Ni5Zn (Cmmm) by r2SCAN meta-GGA -> cell volume per atom 11 Å³/atom
CaRu2B2 (I4/mmm) by r2SCAN meta-GGA -> cell volume per atom 16 Å³/atom
Sc3ZrO (P4/mmm) by r2SCAN+rVV10 -> cell volume per atom 19 Å³/atom
CaCl2-type CaBr2 (Pnnm), no spin by r2SCAN meta-GGA -> cell volume per atom 33 Å³/atom [lab value: CaBr2 (Pnnm): volume = 32.74 Å³/atom (diffraction)]
MnVOF5·4H2O (P21) by r2SCAN+U+rVV10 -> cell volume per atom 9 Å³/atom
Co11Ga24Al (I4/mmm) by r2SCAN meta-GGA -> cell volume per atom 15 Å³/atom
triclinic neodymium borate by r2SCAN meta-GGA -> cell volume per atom 12 Å³/atom [lab value: volume = 12.10 Å³/atom (293 K, diffraction)]
A15 niobium-three-tin (Pm-3n) by r2SCAN meta-GGA -> cell volume per atom 19 Å³/atom [lab value: volume = 18.49 Å³/atom (diffraction)]
BaCuScTe3 (Cmcm) by r2SCAN+rVV10 -> cell volume per atom 29 Å³/atom
ZrTi4N6 (C2/m) by r2SCAN meta-GGA -> cell volume per atom 11 Å³/atom
Ba2OTe (P4/nmm) by HSE06 hybrid DFT -> cell volume per atom 32 Å³/atom [lab value: volume = 31.49 Å³/atom (200 K, diffraction)]
FeSn(BO3)2 (R-3) by r2SCAN+U -> cell volume per atom 10 Å³/atom
Mg2CoTa2O8 (C2/c) by r2SCAN+U -> cell volume per atom 12 Å³/atom
ThSnSe (P4/nmm), non-spin-polarized by r2SCAN+rVV10 -> cell volume per atom 26 Å³/atom
double perovskite calcium magnesium tungstate by r2SCAN meta-GGA -> cell volume per atom 12 Å³/atom [lab value: volume = 11.60 Å³/atom (293 K, diffraction)]
epsilon-copper(I) antimonide (Pmmn) by r2SCAN meta-GGA -> cell volume per atom 15 Å³/atom
GdFe2Ge2 (I4/mmm) by r2SCAN meta-GGA -> cell volume per atom 17 Å³/atom
DyVO3 (Pnma) by r2SCAN+U -> cell volume per atom 11 Å³/atom
A-site-ordered perovskite LaCu3Cr4O12 by r2SCAN meta-GGA -> cell volume per atom 10 Å³/atom
Ca4TiN4 (P-1) by r2SCANh -> cell volume per atom 16 Å³/atom [lab value: volume = 15.77 Å³/atom (diffraction)]
Zr33Te31 (Cm), non-spin-polarized by r2SCAN meta-GGA -> cell volume per atom 25 Å³/atom
InTe (P63/mmc) by r2SCAN+rVV10 -> cell volume per atom 36 Å³/atom [lab value: InTe (Fm-3m): volume = 29.22 Å³/atom (diffraction)]
zirconium(III) nitride (P-6m2), non-spin-polarized by r2SCAN+rVV10 -> cell volume per atom 12 Å³/atom [lab value: ZrN (Fm-3m): volume = 11.99 Å³/atom (diffraction)]
TiIrGe (Pnma), no spin by r2SCAN meta-GGA -> cell volume per atom 15 Å³/atom